compound & symmetry & system & functional & remark & result & experiment \\
\hline
Cd₂HgZn₂Se₅ & R3m & - & Stillinger-Weber (force field) & without LO-TO splitting & highest phonon wavenumber at q = 0 (without LO–TO splitting) 318 cm-1 & - \\
Cs₂UO₂Cl₄ & C2/m & N replacing O, 25% N & DD-r2SCANH & - & calculated gap between the highest occupied and lowest unoccupied levels 4.161 eV; total spin moment ms of the cell 1 μ_B; largest on-site spin moment 0.528 μ_B & - \\
SrCuBi & R3m & - & r2SCAN+SOC & doubtful: it includes the strain energy of another functional's geometry & enthalpy of formation -0.54 eV per atom & - \\
Co₂Al₅ & P6₃/mmc & Ga replacing Co (12-fold site), 1 in 8 & HSE06 & doubtful: it includes the strain energy of another functional's geometry & energy of substitution 2.26 eV & - \\
ScFeCo₂C & P4/mmm & - & LAK & - & electronic density of states near the Fermi level (within about 0.4 eV) 0.588 states/eV per atom; DOS spin polarization near EF -37.03 %; largest on-site spin moment 2.586 μ_B & - \\
NbPdSi & Pnma & (010) face, 5.6 Å film & r²SCAN & - & surface energy σ 2.44 J/m² & - \\
chalcopyrite CuInS₂ & - & - & PET-OMat-S+D3(BJ) (machine-learned potential) & - & enthalpy of formation -0.55 eV per atom & formation enthalpy -222 kJ/mol (give or take 0.034, from 902 to 1,110 K, by Knudsen-cell mass spectrometry) \\
TiNbO4 & I41md & (110) surface, 4.7 Å film & HSE06 & - & calculated electronic band gap 0.00 eV & - \\